Crystal  Symmetry  System  Method  Remark  Result  lab value
In2Zn2Te5  C2  -  DFT (r2SCAN)  -  D_calc 5.55 g cm⁻³; E_compound − E_competing phases 14 meV per atom; atomisation energy per atom 2.63 eV/atom  -
MnAcAs2  P4/nmm  -  DFT (r2SCAN)  -  formation energy from the elements -1.0 eV/atom  -
YLiGe  P-62m  -  DFT (PBE)  -  D_calc 4.54 g cm⁻³; E_compound − E_competing phases -81 meV per atom; atomisation energy per atom 3.92 eV/atom; D(EF) 0.07 per eV per atom  -
calcium metagermanate perovskite  Pnma  -  hybrid DFT (HSE06)  -  formation energy from the elements -2.3 eV/atom  CaGeO3 (P-1): formation enthalpy = -1280 kJ/mol (298 K, thermochemical tables)
RhTe6Br3  R-3c  -  r2SCAN+D4  -  V/N 31 Å³ per atom  -
larnite (calcium orthosilicate)  -  -  DD-r2SCANH  -  calculated energy gap 8.4 eV  -
LiOH·H2O  C2/m  -  optB86b-vdW  -  D_calc 1.26 g cm⁻³; E_compound − E_competing phases 61 meV per atom  LiOH(H2O) (monoclinic, C2/m): density = 1510 kg/m³ (298 K)
LiGe2N3  Cmc2_1  -  hybrid DFT (HSE06)  -  net magnetic moment μ 0.0 Bohr magnetons per atom  -
FeTcHf2  Fm-3m  -  DFT (r2SCAN)  -  V/N 16 Å³ per atom  -
LuBaF5  P4/nbm  gap: HSE06, wavelength: 589, thickness: 500  r2SCAN with independent particles and HSE06's gap, where absorption reaches 1 per μm  0.47 eV above the gap  E(α = 1 μm⁻¹) 9.16 eV  -
MgClF  Pmmn  -  hybrid DFT (HSE06)  -  calculated energy gap 5.9 eV  -
EuH2B2O5  Cm  -  DFT (r2SCAN)  -  formation energy from the elements -2.3 eV/atom  -